- Au2Ge2BiSb [Pm], +1% uniaxial strain along [001]: DFT-PBEsol (remark: without LO-TO splitting) highest optical phonon frequency at Γ 158 cm-1
- ZrCuSn [P63mc, no. 186]: HISS (remark: without LO-TO splitting) highest optical phonon frequency at Γ 219 cm-1
- Al5N2As3 [R3m, no. 160], at the lattice parameters of Ga5N2As3: DFT-PBEsol average DOS within approximately ±0.2 eV of the Fermi level 0.093 states/eV per atom
- AlB2-type VB2 [P6/mmm]: N12 mean atomic volume 7.7 Å^3/atom [observed: volume = 7.82 Å³/atom (diffraction)]
- Sr2Se3 [I41md, no. 109], under 2 GPa pressure: DFT-HSE06 cell length a 5.843 angstrom, c 15.85 angstrom, crystal density 5.059 g/cm3, mean nearest-neighbor separation 2.770 angstrom, smallest first-neighbour distance of selenium 2.381 angstrom, longest Se–neighbour distance in the first coordination sphere 3.181 angstrom
- Sr2Ca2Mg2AsP3 [Cm, no. 8], [001], [010] shear strain component = +1.5%: DFT-HSE06 calculated band-gap energy 1.75 eV
- BaMgPH [P63mc, no. 186], (0001)-plane biaxial strain: -1%: PBEsol+D3(BJ)+SOC mean atomic volume 21.3 Å^3/atom
- BaAg2SnS2Se2 [C2], +1% biaxial strain in the (001) plane: DFT-HSE06 calculated band-gap energy 1.23 eV
- zinc-blende GaSb [F-43m], at 4.5 GPa: B3PW91 calculated min. direct gap 1.558 eV [observed: GaSb (zincblende, F-43m) at ambient pressure: band gap = 0.73 eV (300 K)]
- WAl [P4/nmm, no. 129], at the lattice parameters of WSi: DFT-r2SCAN softest optical mode frequency at q = 0 (negative if unstable) 180.0 cm-1
- MoSi2-type Ti2Pd [I4/mmm, no. 139], -0.75% axial strain in the [100] direction: DFT-PBEsol mean atomic volume 15.5 Å^3/atom [observed: unstrained Ti2Pd (I4/mmm): volume = 16.00 Å³/atom (diffraction)]
- Hg2SnSiBi4 [I-4, no. 82]: DFT-r2SCAN crystal density 7.931 g/cm3, mean nearest-neighbor separation 2.789 angstrom, cell length a 6.688 angstrom, c 12.95 angstrom, mean Bi-site bond distance (CN = 4) 2.869 angstrom
- TiZrV2Si2 [I4mm]: DFT-HSE06 mean atomic volume 15.2 Å^3/atom
- YAuZnAl2 [I4mm, no. 107]: MACE-MPA-0 (machine-learned potential) mean atomic volume 19.3 Å^3/atom
- Sc2HfNbGe2 [P-4m2, no. 115]: MACE-MPA-0 (machine-learned potential) elastic stiffness c44 51.26 GPa, VRH Poisson's ratio 0.308, longitudinal wave velocity of the polycrystalline aggregate 4.710 km/s, transverse sound velocity vt of the polycrystalline aggregate 2.481 km/s, Debye temperature ΘD from the average sound velocity 305.5 K
- KTiF2Cl2 [P4/mmm, no. 123]: PET-OMat-S (machine-learned potential) (remark: without LO-TO splitting) highest optical phonon frequency at Γ 468 cm-1
- TiRuRh2 [P4/mmm, no. 123]: OFR2 average DOS within approximately ±0.2 eV of the Fermi level 1.067 states/eV per atom, average Fermi velocity 3.921 10⁵ m/s
- CdZnGeO4 [Pmc21]: DFT-HSE06 (remark: doubtful: it relaxed to a cell whose proportions differ from the given one's by over 8%) softest optical mode frequency at q = 0 (negative if unstable) -25.04 cm-1
- GaSi2HS [P3m1, no. 156]: rev-vdW-DF2 average electron effective mass 0.23 mₑ
- Cs3LaY2S6 [Cm]: DFT-r2SCAN static dielectric constant ε0 11.8
- RuNiCuAl2 [I4mm, no. 107], +1.2% axial strain in the [110] direction: OFR2 average DOS within approximately ±0.2 eV of the Fermi level 0.448 states/eV per atom
- HfMoZrCN2 [Cmcm, no. 63]: TM average DOS within approximately ±0.4 eV of the Fermi level 0.541 states/eV per atom
- Mn3FeNi2 [P4/mmm], -3% biaxial strain in the (110) plane: SevenNet-l3i5 (machine-learned potential) (remark: doubtful: it relaxed to a cell whose proportions differ from the given one's by over 8%) softest optical mode frequency at q = 0 (negative if unstable) 119.3 cm-1
- YCu4Al2 [I4/mmm, no. 139]: DFT-r2SCAN mean atomic volume 14.7 Å^3/atom
- AgI3 [R-3m, no. 166]: GFN1-xTB (tight binding) softest optical mode frequency at q = 0 (negative if unstable) 52.00 cm-1
- Si2GeSn [P3m1], -3% biaxial strain in the (10-10) plane, other dimensions held: PET-OMat-S (machine-learned potential) ΔE vs. the undeformed cell 22.72 meV atom⁻¹, average in-plane normal stress (+ tensile, − compressive) -5.194 GPa
- Rh2Cu3 [R-3m, no. 166]: optB88-vdW average DOS within approximately ±0.2 eV of the Fermi level 1.215 states/eV per atom, spin polarization near the Fermi level -41.03 %, largest single-site spin moment (m_max) 0.730 μB
- nickel gallium sulfide (NiGa2S4) [C2/m, no. 12], -3% axial strain in the [010] direction: PBEsol+DMFT largest persistent d-electron local moment in the paramagnet 1.759 μB, highest instantaneous on-site magnetic moment of the d electrons 1.839 μB
- Sc2IrNi3 [R-3m, no. 166]: DFT (LDA) average DOS within approximately ±0.2 eV of the Fermi level 0.911 states/eV per atom
- Tl2SnTe [I-42d]: DFT (LDA) softest optical mode frequency at q = 0 (negative if unstable) 15.84 cm-1
- Zr3PtRh2Zn3 [P-62m, no. 189]: DFT-r2SCAN incompressibility 156 GPa
- TaNb5C3 [Cm]: mBEEF average DOS within approximately ±0.4 eV of the Fermi level 0.435 states/eV per atom, alloy formation enthalpy from the P-31m parent compounds Nb2C and Ta2C -1.430 meV atom⁻¹